Computed values

HSE run on CsHTe [P21/m] finished: ΔEf = -0.64 eV/atom
GGA-PBEsol run on Lu2NbO8Ta [P2] finished: ΔEf = -3.28 eV/atom
HSE06+D3 run on C14H18Ag2Cl4N2 [C2/m] finished: shortest N–neighbor distance in the first coordination shell = 1.345 Å, maximum first-shell N–neighbour separation r_max = 1.347 Å
DFT-LDA run on AgGaO8SSe [C2/m], 100% unlike-species pairs, C2/m ordering (remark: doubtful: it includes the strain energy of another functional's geometry) finished: ΔEf = -1.32 eV/atom
r²SCAN run on ZrPdCuIn [F-43m] finished: unit cell dimension a = 6.497 Å, crystallographic density Dx = 9.105 g/cc, average nearest-neighbor distance = 2.813 Å
OFR2 run on MoTi [Fd-3m] finished: DOS near EF (about ±0.2 eV) = 1.578 states/eV per atom
DFT-LDA run on Hg2MgS2Se [C2] finished: calculated minimum direct energy gap = 1.042 eV
r²SCAN run on InPd2Zr [P4/mmm] finished: unit cell dimension a = 3.405 Å, lattice constant c = 6.346 Å, crystallographic density Dx = 9.453 g/cc, average nearest-neighbor distance = 2.853 Å
r²SCAN run on InSr2Te4Y [P2/m] finished: bulk modulus = 36 GPa
r²SCAN run on IrPtNi3Al5 [P4mm], -1.2% biaxial strain in the (001) plane finished: strain perpendicular to the (001) plane = 1.864 %
N12 run on C4HfWZr2 [R-3m] finished: DOS near EF (about ±0.2 eV) = 0.232 states/eV per atom
DFT-LDA run on Fe4NiPt4 [I4/mmm], at 16 GPa finished: DOS near EF (about ±0.2 eV) = 1.296 states/eV per atom, spin polarization P close to the Fermi level = -1.53 %, maximum site-projected spin moment = 2.433 Bohr magnetons
HSE06+D3(BJ) run on 1T-niobium diselenide, uniaxially strained by -1.2% along [11-20] finished: calculated band-gap energy = 0.00 eV; vs experiment: unstrained NbSe2 (P63/mmc): band gap = 0 eV (a metal, no gap)
rVV10 run on UO3 [P6/mmm] finished: absorption index k at 193 nm = 1.103
PET-MAD-S 1.6 (machine-learned potential) run on Ag2Al2Sr [P4/nmm] finished: elastic stiffness coefficient c44 = 31.24 GPa, polycrystalline Poisson's ratio ν (Hill average) = 0.316, longitudinal wave velocity of the polycrystalline aggregate = 4.138 km s⁻¹, polycrystalline transverse sound velocity = 2.145 km s⁻¹, θD from the mean sound velocity = 254.9 K
r2SCAN0 run on lithium cyanide [Pnma], [001], [010] shear strain component = +3.6% finished: calculated minimum direct energy gap = 8.444 eV
MACE-MPA-0 (machine-learned potential) run on AlBIr3 [R-3m] finished: ΔEf = -0.41 eV/atom
r²SCAN run on MoP2 [C2/m], +2.4% uniaxial strain along [001] finished: DOS near EF (about ±0.2 eV) = 0.201 states/eV per atom, strain-induced change in total energy = 8.119 meV/atom, uniaxial stress (+ tensile, − compressive) = 7.495 GPa
HSE run on Cu2Sb2SnSr [P-3m1] finished: calculated band-gap energy = 0.00 eV
HSE run on AlNi2PtSc4 [R-3m], biaxially strained by -1.5% in the (0001) plane finished: atomic volume = 17.0 A^3/atom
DFT-LDA run on CdPd5Zn2 [P42/mmc] (remark: doubtful: it includes the strain energy of another functional's geometry) finished: energy per atom referenced to the I4/mmm atomic arrangement = -27.37 meV/atom
GGA-PBEsol run on Cs2F4InK [Cm] finished: atomic volume = 24.3 A^3/atom
HSE run on rhombohedral lanthanum gallate, [0001], [1-100] shear strain component = +1.8% finished: average nearest-neighbor distance = 2.059 Å, shortest O–neighbor distance in the first coordination shell = 1.968 Å, maximum first-shell O–neighbour separation r_max = 1.988 Å
r²SCAN run on Cu2HgSiSeTe3 [Cm] finished: shortest Hg–neighbor distance in the first coordination shell = 2.802 Å, maximum first-shell Hg–neighbour separation r_max = 2.850 Å
r²SCAN run on Hg2MgSeTe3Zn [Aem2] finished: ΔEf = -0.55 eV/atom
GGA-PBEsol run on Co2Ge2La [I4/mmm] (remark: without LO-TO splitting) finished: maximum zone-center phonon frequency (no LO-TO splitting) = 287 cm-1
HSE run on rock-salt InAs [Fm-3m], at 3 GPa finished: atomic volume = 22.0 A^3/atom; vs experiment: InAs (F-43m) at ambient pressure: volume = 27.79 Å³/atom (diffraction)
HSE06+D3(BJ) run on Hf2TiS5Se [P3m1] (remark: doubtful) finished: calculated minimum direct energy gap = 0.784 eV, median optical transition energy = 4.082 eV
r²SCAN run on Co7Ni [Fm-3m] finished: crystallographic density Dx = 9.099 g/cc, average nearest-neighbor distance = 2.477 Å, unit cell dimension a = 7.007 Å, average distance from the Ni site to its 12 nearest neighbors = 2.477 Å
AM05 run on beta-CuCNS [R3m] finished: ΔEf = 0.21 eV/atom
r²SCAN run on CsHSb [C2/m] finished: ΔEf = -0.34 eV/atom
r2SCAN+D3(BJ) run on TaMo3SSe7 [Pm] finished: average distance from the Ta site to its 6 nearest neighbors = 2.542 Å